Q: What does GGA-PBEsol give for CuNi4FeS8 (F-43m, #216)?
A: The unit cell dimension a is 9.330 Å, the density is 4.994 g/cc, the mean nearest-neighbour distance is 2.181 Å, the min. Ni–1NN distance is 2.242 Å and the first-shell Ni bond distance (max.) is 2.271 Å.

Q: What does PBE+U give for LiFeMo2O8 (P-1, #2)?
A: The unit cell dimension a is 6.836 Å, the length of lattice vector b is 7.139 Å and the lattice parameter c is 7.675 Å.
Experiment gives it a = 6.751, b = 7.203, c = 7.17 Å (40 K, neutron powder diffraction, on the paper's own axes).

Task: estimate the GGA-PBEsol result for rock-salt SnTe (Fm-3m) (at 3 GPa).
Answer: unit cell dimension a 6.170 Å, density 6.966 g/cc, mean nearest-neighbour distance 3.085 Å, min. Sn–1NN distance 3.085 Å, first-shell Sn bond distance (max.) 3.085 Å and volumetric change -5.470 %
Measurements on SnTe (Fm-3m) at ambient pressure find a = 6.317 Å (X-ray diffraction) and a density of 6.45 g/cm³ (298 K).

Q: What does r²SCAN give for LuPb2AsO6 (P4/mmm, #123) (at a pressure of 15 GPa)?
A: The unit cell dimension a is 4.037 Å, the lattice parameter c is 7.616 Å, the density is 10.17 g/cc, the mean nearest-neighbour distance is 2.062 Å, the min. O–1NN distance is 1.685 Å and the first-shell O bond distance (max.) is 2.018 Å.

Q: What does r²SCAN give for PbCd2SeTe2 (Imm2, #44)?
A: The unit cell dimension a is 4.576 Å, the length of lattice vector b is 4.753 Å, the lattice parameter c is 20.29 Å, the density is 5.766 g/cc, the mean nearest-neighbour distance is 2.812 Å and the min. Se–1NN distance is 2.699 Å.

Task: estimate the PBE+D3(BJ) result for NbWN2Cl2 (Cm, #8) (+2.4% (100) biaxial strain).
Answer: unit cell dimension a 11.18 Å, length of lattice vector b 3.150 Å, lattice parameter c 5.462 Å, density 6.563 g/cc, mean nearest-neighbour distance 2.195 Å and min. W–1NN distance 1.973 Å

Task: estimate the GGA-PBEsol result for NiSi (Pmmn) (+1% uniaxial strain along [010]).
Answer: unit cell dimension a 2.938 Å, length of lattice vector b 3.296 Å, lattice parameter c 4.675 Å, density 6.367 g/cc, mean nearest-neighbour distance 2.332 Å and min. Si–1NN distance 2.332 Å
When NiSi (Pmmn) is measured, a = 3.027 Å (powder XRD, on the paper's own axes). When unstrained NiSi (B31 (MnP type), Pnma) is measured, the density is 5.86 g/cm³.

Q: What does GGA-PBE give for In4Te3S (Cmmm, #65) (-0.8% (001) biaxial strain)?
A: The unit cell dimension a is 7.058 Å, the length of lattice vector b is 12.02 Å, the lattice parameter c is 12.04 Å, the density is 5.687 g/cc, the mean nearest-neighbour distance is 2.938 Å and the min. In–1NN distance is 2.527 Å.

Task: estimate the GGA-PBEsol result for Mn3AuZn2 (P-3m1, #164).
Answer: unit cell dimension a 4.303 Å, lattice parameter c 5.290 Å, density 9.641 g/cc and mean nearest-neighbour distance 2.593 Å

Q: What does LDA give for Sc2GaAlO6 (P-6m2, #187) (-2% (0001) biaxial strain)?
A: The unit cell dimension a is 3.165 Å, the lattice parameter c is 11.74 Å, the density is 4.609 g/cc, the mean nearest-neighbour distance is 1.915 Å, the min. Al–1NN distance is 1.827 Å and the first-shell Al bond distance (max.) is 1.862 Å.

Q: What does GGA-PBE give for LiAgGa2Si2 (P-3m1) (at 3 GPa) (remark: doubtful)?
A: The unit cell dimension a is 4.101 Å, the lattice parameter c is 6.919 Å, the mean nearest-neighbour distance is 2.551 Å, the min. Ga–1NN distance is 2.441 Å and the first-shell Ga bond distance (max.) is 2.705 Å.

Q: What does GGA-PBEsol give for Zn2VAsO7 (Cm, #8)?
A: The unit cell dimension a is 6.462 Å, the length of lattice vector b is 8.536 Å, the lattice parameter c is 4.911 Å, the density is 4.646 g/cc and the mean nearest-neighbour distance is 1.766 Å.

Task: estimate the GGA-PBEsol result for Co3Cu (P-3m1).
Answer: unit cell dimension a 2.463 Å, lattice parameter c 16.11 Å, density 9.430 g/cc, mean nearest-neighbour distance 2.423 Å, min. Co–1NN distance 2.403 Å and first-shell Co bond distance (max.) 2.526 Å

Task: estimate the GGA-PBEsol result for Ni2GeSi (Pmn21, #31) (+3% (001) biaxial strain).
Answer: unit cell dimension a 3.463 Å, length of lattice vector b 5.415 Å, lattice parameter c 5.447 Å, density 7.091 g/cc, mean nearest-neighbour distance 2.316 Å and min. Si–1NN distance 2.269 Å

Task: estimate the GGA-PBEsol result for PZT 50/50 (R3m, #160) (-0.8% (0001) biaxial strain).
Answer: unit cell dimension a 5.661 Å, lattice parameter c 14.26 Å, density 8.174 g/cc, mean nearest-neighbour distance 2.055 Å, min. O–1NN distance 1.889 Å and first-shell O bond distance (max.) 2.050 Å

Q: What does PBE+D3(BJ) give for AlB7N8 (P-6m2, #187) (at a pressure of 6 GPa)?
A: The unit cell dimension a is 2.595 Å, the lattice parameter c is 23.94 Å, the density is 2.553 g/cc, the mean nearest-neighbour distance is 1.498 Å, the min. N–1NN distance is 1.498 Å and the first-shell N bond distance (max.) is 1.498 Å.

Task: estimate the GGA-PBE result for ZnSiS3 (R3c, #161).
Answer: unit cell dimension a 6.078 Å, lattice parameter c 16.25 Å, density 3.635 g/cc, mean nearest-neighbour distance 2.297 Å, min. Si–1NN distance 2.267 Å and first-shell Si bond distance (max.) 2.495 Å

Q: What does PBE+D3(BJ) give for SnPt2S6 (P-3m1, #164) (+1% (0001) biaxial strain)?
A: The unit cell dimension a is 3.637 Å, the lattice parameter c is 15.09 Å, the density is 6.734 g/cc, the mean nearest-neighbour distance is 2.462 Å, the min. Sn–1NN distance is 2.574 Å and the first-shell Sn bond distance (max.) is 2.574 Å.

Q: What does GGA-PBE give for NbRu3O8 (Cmmm)?
A: The unit cell dimension a is 6.683 Å, the length of lattice vector b is 6.783 Å, the lattice parameter c is 5.811 Å, the density is 6.607 g/cc, the mean nearest-neighbour distance is 1.968 Å and the min. Ru–1NN distance is 1.892 Å.

Q: What does GGA-PBE give for Ho2V6Ni6P7 (P-6)?
A: The unit cell dimension a is 9.343 Å and the lattice parameter c is 3.659 Å.

Q: What does r²SCAN give for ZrTi2N3 (Immm, #71) (-0.5% (001) biaxial strain)?
A: The unit cell dimension a is 3.072 Å, the length of lattice vector b is 4.361 Å, the lattice parameter c is 9.305 Å, the density is 6.100 g/cc, the mean nearest-neighbour distance is 2.129 Å and the min. Zr–1NN distance is 2.181 Å.

Q: What does GGA-PBEsol give for HfZrW2Mo2 (Imm2, #44)?
A: The unit cell dimension a is 5.305 Å, the length of lattice vector b is 5.354 Å, the lattice parameter c is 7.535 Å, the density is 12.87 g/cc, the mean nearest-neighbour distance is 2.811 Å and the min. Zr–1NN distance is 3.117 Å.

Q: What does GGA-PBE give for LiFeF4 (I41/amd, #141) (at a pressure of 2.5 GPa) (remark: not the ground state)?
A: The unit cell dimension a is 6.312 Å, the lattice parameter c is 6.737 Å, the density is 3.434 g/cc, the mean nearest-neighbour distance is 1.838 Å, the min. F–1NN distance is 1.825 Å and the first-shell F bond distance (max.) is 1.902 Å.

Q: What does r²SCAN give for Hf3Al3C5 (P63/mmc)?
A: The unit cell dimension a is 3.319 Å, the lattice parameter c is 27.39 Å, the density is 8.600 g/cc, the mean nearest-neighbour distance is 2.126 Å, the min. C–1NN distance is 1.916 Å and the first-shell C bond distance (max.) is 2.350 Å.